DFT results

According to DFT-PBEsol, rock-salt scandium monoselenide (-0.75% uniaxial deformation along [110]) (remark: doubtful) has an e-ph coupling constant of 1.068 and an electron MFP at 300 K of 2.094 nm.

At the DFT-PBE level, NaCl-type rubidium iodide (under 4 GPa) shows an electron effective mass of 0.48 m_0. In experiments on RbI (Fm-3m) at ambient pressure, the electron mass is 0.72 m_e (polaron mass, low temperature, cyclotron resonance).

According to DFT-PBEsol, fcc copper has an electron-phonon resistivity at 300 K of 1.7 uOhm cm. As measured, it has a resistivity of 1.7 μΩ cm (fcc, 293 K).

At the SCAN level, inverse perovskite lithium barium fluoride (under 8 GPa) shows a volume per atom of 11.6 Å^3/atom.

At the DFT-r2SCAN level, α-gallium(III) oxide (R-3c) shows an electron effective mass of 0.25 m_0. Measurements on Ga2O3 (alpha (corundum, rhombohedral), R-3c) find an electron mass of 0.297 m_e (film, in the basal plane, infrared ellipsometry).

At the DFT-r2SCAN level, Ga3N2P (P3m1) shows a DOS within ~0.2 eV of EF of 0.057 states/eV per atom, a directionally averaged resistivity–mean free path product of 86.06 10⁻¹⁶ Ω m² and a (ρλ)_ab of 68.74 10⁻¹⁶ Ω m².

According to HSE06@PBE, GaAlN2 (P3m1) (ε_biax = +2% in the (11-20) plane, all other strains zero) has a computed smallest valence-to-conduction band gap at the same k-point of 3.754 eV.

According to DFT-PBE, AuCu3-type YIn3 has a volume per atom of 25.0 Å^3/atom. In experiments on it, the volume is 24.33 Å³/atom (diffraction).